Calculated properties

r2SCAN+rVV10 run on Mo2CrRuN4 (P-3m1) finished: volume = 9 Å³/atom
r²SCAN run on RuNiCu₅Al (Pmm2), under an applied pressure of 8 GPa finished: volume = 11 Å³/atom
revTPSS run on PbSe (R3m) finished: volume = 35 Å³/atom; vs measured: PbSe (Fm-3m): volume 28.45 Å³/atom (120 K, diffraction)
GGA-PBEsol run on Sr₃Cd₂P₄ (C2/m) finished: volume = 24 Å³/atom